Calculated properties

BFe (space group Cmcm, No. 63); r2SCAN; maximum on-site magnetic moment: 2.00 Bohr magnetons; Js: 1.39 T; magnitude of the spin polarization at the Fermi level: 48 %; magnetic energy difference ΔE = E_other − EFM (lowest-energy other order): 41 meV per magnetic atom; vs experiment: BFe (BFe type, Pnma): saturation moment per atom 0.56 μB (bulk magnetic measurements); BFe (Pnma): ordered moment 1.1 μB (for Fe, 4 K, magnetisation)
Ca3Co8GaGe7KSr (space group I4mm, No. 107); r2SCAN+rVV10 (remark: the magnetic order is undecided); maximum on-site magnetic moment: 0.70 Bohr magnetons; Js: 0.00 T; magnitude of the spin polarization at the Fermi level: 0.00 %; magnetic energy difference ΔE = E_other − EFM (lowest-energy other order): -3 meV per magnetic atom
FeAl7Nb8O32 (space group Pm); r2SCAN; maximum on-site magnetic moment: 3.84 Bohr magnetons; Js: 0.00 T; magnetic energy difference ΔE = E_other − EFM (lowest-energy other order): -1 meV per magnetic atom
Ba7Cu8ZnSi16O48 (space group P1); HSE06 (remark: the magnetic order is undecided); maximum on-site magnetic moment: 0.74 Bohr magnetons; Js: 0.00 T; magnetic energy difference ΔE = E_other − EFM (lowest-energy other order): -2.5 meV per magnetic atom
Cr2RhPt2 (space group I4/mmm); r2SCAN; maximum on-site magnetic moment: 2.87 Bohr magnetons; Js: 0.00 T; magnitude of the spin polarization at the Fermi level: 0.00 %; magnetic energy difference ΔE = E_other − EFM (lowest-energy other order): -376 meV per magnetic atom
BeCa7Mn8O48Te8 (space group P1, No. 1); r2SCAN+U (remark: the magnetic order is undecided); maximum on-site magnetic moment: 2.61 Bohr magnetons; Js: 0.00 T; magnetic energy difference ΔE = E_other − EFM (lowest-energy other order): -1 meV per magnetic atom
V2CuGa4 (space group P4/mbm); r2SCAN; maximum on-site magnetic moment: 1.59 Bohr magnetons; Js: 0.00 T; magnitude of the spin polarization at the Fermi level: 0.00 %; magnetic energy difference ΔE = E_other − EFM (lowest-energy other order): -120 meV per magnetic atom
orthorhombic CuGeO3; r2SCAN; maximum on-site magnetic moment: 0.69 Bohr magnetons; Js: 0.00 T; magnetic energy difference ΔE = E_other − EFM (lowest-energy other order): -26 meV per magnetic atom